First-principles data

B2NP in P-4m2 was studied in GFN1-xTB (tight binding), where its elastic constant C13 equals 135.2 GPa, its elastic constant C33 equals 456.6 GPa, its elastic constant C44 equals 220.5 GPa, its Poisson's ratio ν_H in the Hill approximation equals 0.181, its Vickers hardness predicted by an empirical model equals 28.81 GPa and its polycrystalline P-wave velocity equals 12.53 km s⁻¹.

Within GGA-PBEsol, α-Zr2N2S (biaxially strained by +1% in the (0001) plane) is found to have an elastic constant C13 of 97.90 GPa, an elastic constant C33 of 251.6 GPa, an elastic constant C44 of 100.3 GPa, a strain energy of 3.021 meV atom⁻¹, a ⟨σ_∥⟩ (tension positive) of 3.381 GPa and a Poisson's ratio ν_H in the Hill approximation of 0.280.

Within GGA-PBEsol, NbRh2Al in P4/mmm is found to have an elastic constant C13 of 171.5 GPa, an elastic constant C33 of 350.1 GPa, an elastic constant C44 of 134.2 GPa, a Poisson's ratio ν_H in the Hill approximation of 0.287, a polycrystalline P-wave velocity of 6.362 km s⁻¹ and an isotropic aggregate V_S of 3.476 km s⁻¹.

Within GGA-PBEsol, TiNbCAs in P4/mmm is found to have an elastic constant C13 of 66.25 GPa, an elastic constant C33 of 427.4 GPa, an elastic constant C44 of 66.58 GPa, a Poisson's ratio ν_H in the Hill approximation of 0.264, a polycrystalline P-wave velocity of 7.053 km s⁻¹ and an isotropic aggregate V_S of 3.994 km s⁻¹.

wurtzite CdSe (pressurized to 1 GPa) was studied in GGA-PBEsol, where its elastic constant C13 equals 43.00 GPa, its elastic constant C33 equals 86.31 GPa, its elastic constant C44 equals 12.01 GPa, its Poisson's ratio ν_H in the Hill approximation equals 0.386, its polycrystalline P-wave velocity equals 3.628 km s⁻¹ and its isotropic aggregate V_S equals 1.565 km s⁻¹. When CdSe (P63mc) at ambient pressure is measured, the C13 is 39.3 GPa (single crystal, 298 K), the Poisson's ratio is 0.37 and the longitudinal speed of sound is 3.86 km/s (300 K). When CdSe (hexagonal, P63mc) at ambient pressure is measured, the C44 is 13.17 GPa (single crystal, constant electric field). When CdSe (hexagonal, class 6mm, P63mc) at ambient pressure is measured, the transverse speed of sound is 1540 m/s (piezoelectrically stiffened shear mode v4D). When CdSe (wurtzite, P63mc) at ambient pressure is measured, the C33 is 84.5 GPa.

Within GGA-PBEsol, Na in P63/mmc is found to have an elastic constant C13 of 3.22 GPa, an elastic constant C33 of 15.30 GPa, an elastic constant C44 of 2.21 GPa, a Poisson's ratio ν_H in the Hill approximation of 0.354 and a polycrystalline P-wave velocity of 3.249 km s⁻¹. When Na (bcc, Im-3m) is measured, the Poisson's ratio is 0.342 and the longitudinal speed of sound is 3310 m/s.

Within GGA-PBEsol, InAl2P2As in I-4m2 is found to have an elastic constant C13 of 57.79 GPa, an elastic constant C33 of 107.8 GPa, an elastic constant C44 of 50.69 GPa, a Poisson's ratio ν_H in the Hill approximation of 0.280, a Vickers hardness predicted by an empirical model of 5.858 GPa and a polycrystalline P-wave velocity of 5.850 km s⁻¹.

Within GGA-PBEsol, VNbCO in P3m1 is found to have an elastic constant C13 of 142.6 GPa, an elastic constant C33 of 550.1 GPa, an elastic constant C44 of 86.94 GPa, a direction-averaged Drude plasma frequency of 3.509 eV, a Drude plasma frequency for light polarized in the basal plane of 3.840 eV and a Drude plasma frequency for light polarized along c of 2.729 eV.

Within GGA-PBEsol, GaAl3Sb4 in P-4m2 is found to have an elastic constant C13 of 39.80 GPa, an elastic constant C33 of 80.36 GPa, an elastic constant C44 of 37.25 GPa, a Poisson's ratio ν_H in the Hill approximation of 0.268, a Vickers hardness predicted by an empirical model of 4.443 GPa and a polycrystalline P-wave velocity of 4.519 km s⁻¹.

Within GGA-PBEsol, LiCu2 in P6/mmm is found to have an elastic constant C13 of 25.60 GPa, an elastic constant C33 of 218.0 GPa, an elastic constant C44 of 4.08 GPa, a direction-averaged Drude plasma frequency of 7.758 eV, a Drude plasma frequency for light polarized in the basal plane of 7.363 eV and a Drude plasma frequency for light polarized along c of 8.494 eV.

WMoGe in R3m was studied in GGA-PBEsol, where its elastic constant C13 equals 161.8 GPa, its elastic constant C33 equals 389.3 GPa, its elastic constant C44 equals 37.89 GPa, its direction-averaged Drude plasma frequency equals 3.826 eV, its Drude plasma frequency for light polarized in the basal plane equals 4.063 eV and its Drude plasma frequency for light polarized along c equals 3.302 eV.

hexagonal close-packed Ru was studied in GGA-PBEsol, where its elastic constant C13 equals 192.9 GPa, its elastic constant C33 equals 702.8 GPa, its elastic constant C44 equals 206.1 GPa, its Poisson's ratio ν_H in the Hill approximation equals 0.245, its polycrystalline P-wave velocity equals 7.099 km s⁻¹ and its isotropic aggregate V_S equals 4.126 km s⁻¹. When it is measured, the C13 is 167.4 GPa (hexagonal, single crystal, 293 K, ultrasonic), the C33 is 626 GPa (single crystal, 295 K, picosecond acoustics), the C44 is 181 GPa (hexagonal, single crystal, 298 K), the Poisson's ratio is 0.25 (hcp), the longitudinal speed of sound is 6534 m/s (hcp) and the transverse speed of sound is 3740 m/s (hcp).

TiTaRuAl in P4mm was studied in r2SCAN meta-GGA, where its elastic constant C13 equals 135.8 GPa, its elastic constant C33 equals 152.1 GPa, its elastic constant C44 equals 76.52 GPa, its direction-averaged Drude plasma frequency equals 4.182 eV, its Drude plasma frequency for light polarized in the basal plane equals 4.724 eV and its Drude plasma frequency for light polarized along c equals 2.799 eV.

Within GGA-PBEsol, Ir2RhAg in P3m1 is found to have an elastic constant C13 of 145.9 GPa, an elastic constant C33 of 420.7 GPa, an elastic constant C44 of 63.35 GPa, a direction-averaged Drude plasma frequency of 7.127 eV, a Drude plasma frequency for light polarized in the basal plane of 7.742 eV and a Drude plasma frequency for light polarized along c of 5.703 eV.

Within GGA-PBEsol, B2AsSb in R3m (+0.75% uniaxial strain along [0001]) is found to have an elastic constant C13 of 35.71 GPa, an elastic constant C33 of 280.1 GPa, an elastic constant C44 of 90.56 GPa, a strain energy of 0.755 meV atom⁻¹, a uniaxial stress (tension positive) of 2.056 GPa and a Poisson's ratio ν_H in the Hill approximation of 0.163.

Within GGA-PBEsol, hcp Ag in P63/mmc is found to have an elastic constant C13 of 80.76 GPa, an elastic constant C33 of 195.7 GPa, an elastic constant C44 of 31.23 GPa, a Poisson's ratio ν_H in the Hill approximation of 0.362, a polycrystalline P-wave velocity of 3.910 km s⁻¹ and an isotropic aggregate V_S of 1.818 km s⁻¹. Experimentally, Ag (fcc) has a longitudinal speed of sound of 3650 m/s, or 3.65 km/s (mode not stated in source). Experimentally, Ag (fcc, Fm-3m) has a transverse speed of sound of 1690 m/s. Experimentally, Ag (phase not stated) has a Poisson's ratio of 0.37 (drawn, annealed).